Within PBEsol, CaCo5 (P6/mmm) is found to have a formation energy of 0.12 eV per atom.

Within BEEF-vdW, Mg2LaPt (Cmcm) is found to have a formation energy of -0.71 eV per atom.

HfTiRuCo (P4mm) was studied in RPA@r2SCAN, where its formation energy equals -0.51 eV per atom.

CsBH2F2 (P-4m2) (Pmm2 atomic arrangement with 0% mixed pairs) was studied in PBEsol, where its formation energy equals -1.73 eV per atom.

LaNiPtSn2 (P4/nmm) was studied in r2SCAN, where its formation energy equals -0.78 eV per atom.

Within LDA, SnTiCl6 (Fm-3m) is found to have a formation energy of -1.51 eV per atom.

Experimentally, CaTaN2 (R-3m) has a formation enthalpy of -643.7 kJ/mol (powder, high-temperature oxide melt drop solution calorimetry). CaTaN2 (I41/amd) was studied in HSE06, where its formation energy equals -1.05 eV per atom.

Within HSE06, Ag3Al5 (Pmmm) (remark: doubtful: it includes the strain energy of another functional's geometry) is found to have a formation energy of 0.04 eV per atom.

Within PBEsol, CdMnSSe (Pmm2) is found to have a formation energy of -0.45 eV per atom.

Within PBEsol, PtPdSi2 (P4/mmm) is found to have a formation energy of -0.34 eV per atom.

Li2HgGeS3Se (P1) (P1 atomic arrangement with 50% mixed pairs) was studied in r2SCAN, where its formation energy equals -0.83 eV per atom.

Within WC, ScNbCo4 (F-43m) (remark: doubtful: it includes the strain energy of another functional's geometry) is found to have a formation energy of -0.27 eV per atom.

ordered InP0.25Sb0.75 (I222) was studied in optB88-vdW (remark: doubtful: it includes the strain energy of another functional's geometry), where its formation energy equals 0.08 eV per atom.

Within r2SCAN+rVV10, Ni5AuIn9 (P31m) is found to have a formation energy of -0.21 eV per atom.

Within PBEsol+D3(BJ), Cd3Be2S5 (Imm2) (remark: doubtful: it includes the strain energy of another functional's geometry) is found to have a formation energy of -0.81 eV per atom.

Within r2SCAN+SOC, SrGeTe2 (P4/mmm) (remark: doubtful: it includes the strain energy of another functional's geometry) is found to have a formation energy of -0.88 eV per atom.

Within PET-OMAD-S (machine-learned potential), KRhS2 (R3m) is found to have a formation energy of -0.82 eV per atom.

Within LDA, ordered Al0.5Ga0.5P0.75As0.25 (P3m1) (remark: doubtful: it includes the strain energy of another functional's geometry) is found to have a formation energy of -0.45 eV per atom.

Ba2HgSe2F2 (P-4m2) was studied in WC, where its formation energy equals -2.32 eV per atom.

CoPtGeSi3 (R3m) was studied in PBEsol, where its formation energy equals -0.48 eV per atom.

Within PBEsol, Cu2Ag (P63/mmc) is found to have a formation energy of 0.18 eV per atom.

PbSi3C2Ge2 (P-4m2) was studied in PBEsol, where its formation energy equals 0.09 eV per atom.

Sr2Ti3O8 (C2/m) was studied in LDA (remark: doubtful: it includes the strain energy of another functional's geometry), where its formation energy equals -3.43 eV per atom.

Within SevenNet-0 (machine-learned potential), LaNi12B6 (R-3m) is found to have a formation energy of -0.43 eV per atom.